First-principles data

| compound | space group | system | theory | remark | result | observed |
|---|---|---|---|---|---|---|
| W2Mo2S5Se3 | Pm | -2.4% uniaxial strain along [100] | PBE+D3(BJ) | - | unit-cell edge length a 5.401 Å; cell parameter along the b axis 3.217 Å; c 12.48 Å; ρ 7.327 g/cm^3; mean nearest-neighbor separation 2.416 Å; shortest Mo–X distance (X in the first shell) 2.383 Å | - |
| half-Heusler NiTiSi | - | - | DFT (r2SCAN) | - | volume per atom 14 Å^3/atom | NiTiSi (Pnma): volume 13.19 Å³/atom (diffraction) |
| Si2GeO6 | C2 | - | DFT-PBEsol | - | theoretical VBM–CBM gap 4.7 eV | - |
| M'-lutetium tantalate | - | +0.5% strain applied along the [010] axis | DFT (r2SCAN) | - | hole eff. mass (directional harmonic avg.) 2.097 m₀; energy relative to the unstrained structure 0.039 meV/atom; σ (uniaxial, tension positive) 0.589 GPa | - |
| manganese disilicide (MnSi2) | Fm-3m, No. 225 | - | DFT (LDA) | doubtful | E_form -0.1 eV atom⁻¹ | - |
| SnCu2V | Ama2, No. 40 | - | MACE-MPA-0 (machine-learned potential) | - | lowest Γ-point phonon frequency excluding acoustic modes (imaginary reported as negative) 66.41 1/cm | - |
| ZrSn2S5Se | P3m1, No. 156 | - | hybrid DFT (HSE06) | - | theoretical Eg^dir 1.885 eV | - |
| CuLiRbBr4 | I-4m2, No. 119 | - | DFT (r2SCAN) | - | density of states within about 0.2 eV of the Fermi energy 0.381 states/eV per atom | - |
| Pt3Co2Si10 | I4/mmm, No. 139 | - | revTPSS | - | theoretical VBM–CBM gap 0.0 eV | - |
| Rb6ClBr5 | C2/m, No. 12 | (100)-plane biaxial strain: -0.5% | DFT (r2SCAN) | - | first-shell Rb bond distance (max.) 4.159 Å; strain perpendicular to the (100) plane 0.317 % | - |
| potassium tetrafluoronickelate(II) (K2NiF4) | I4/mmm, No. 139 | - | vdW-DF-cx | not the ground state | volume per atom 15 Å^3/atom | volume 15.06 Å³/atom (diffraction) |
| Al3ScC3 | P63/mmc, No. 194 | (0001)-plane biaxial strain: +1.5% | DFT (r2SCAN) | - | lowest Γ-point phonon frequency excluding acoustic modes (imaginary reported as negative) -34.51 1/cm | - |